Computed values

Compound & Space group & System & Method & Remark & Result & experiment \\
\hline
barium copper silver oxide (BaCuAgO$_2$) & C2/c, No. 15 & - & r2SCAN+rVV10 & - & volume 17.1 Å³ per atom & - \\
iron aluminum boride (Fe$_2$AlB$_2$) & Cmmm, No. 65 & - & PBEsol & - & volume 8.9 Å³ per atom & volume 9.28 Å³/atom (diffraction) \\
InGa$_2$BSb$_3$P & Cm, No. 8 & +2% biaxial strain in the (010) plane & PET-OMat-S (machine-learned potential) & - & energy relative to the unstrained cell 6.176 meV/atom; mean in-plane stress, positive in tension 1.864 GPa & - \\
BaPbF$_2$Br$_2$ & P4mm, No. 99 & - & PBEsol & - & lowest optical phonon at the zone centre (negative if imaginary) 22.32 cm⁻¹; mean electronic relative permittivity 4.413; long-wavelength refractive index (mean over directions) 2.101; birefringence (extraordinary less ordinary index) -0.112 & - \\
In$_4$Al$_2$AsSb$_5$ & P3m1, No. 156 & +2% biaxial strain in the (0001) plane, other dimensions held & HISS & - & calculated smallest direct gap 0.480 eV; energy relative to the unstrained cell 10.10 meV/atom; mean in-plane stress, positive in tension 2.476 GPa & - \\
cesium rubidium yttrium oxide (CsRbY$_2$O$_4$) & P$\bar{6}$m2, No. 187 & on the lattice of CsRbLa2O4 & HISS & - & calculated smallest direct gap 5.047 eV & - \\
HfRuN2 & Pmma & - & PBEsol & - & volume 10.5 Å³ per atom & - \\
Ta$_2$GeSi$_3$ & P4mm, No. 99 & - & r²SCAN & - & volume 14.9 Å³ per atom & - \\
barium strontium gallium germanide (BaSrGaGe) & Amm2, No. 38 & - & PET-OMat-S (machine-learned potential) & without LO-TO splitting & highest zone-center phonon 168 cm⁻¹ & - \\
CaGeO3 perovskite & Pnma & -2.25% biaxial strain in the (100) plane, other dimensions held & LDA & - & calculated band gap 2.75 eV & - \\
GeTa$_3$C$_3$Sn & Amm2, No. 38 & - & PET-MAD-S 1.6 (machine-learned potential) & - & lowest optical phonon at the zone centre (negative if imaginary) 73.98 cm⁻¹ & - \\
Cd$_3$S$_2$Se & Immm, No. 71 & at 1 GPa & HSE06 & - & volume 20.9 Å³ per atom & - \\
SrBaSe2O6 & R-3, No. 148 & - & r2SCAN+D4 & - & static dielectric constant 10.3 & - \\
magnesium aluminate spinel & Fd$\bar{3}$m, No. 227 & -1.6% biaxial strain in the (111) plane & GLLB-SC & - & calculated smallest direct gap 9.220 eV & - \\
Rb2Sb2STe3 & P1 & - & PBEsol & - & transverse speed of sound in a polycrystal 1.097 km/s; elastic Debye temperature 108.1 K & - \\
Ga$_3$BP$_3$Sb & Amm2, No. 38 & on the lattice of Al3BP3Sb & r²SCAN & - & lowest optical phonon at the zone centre (negative if imaginary) 81.77 cm⁻¹ & - \\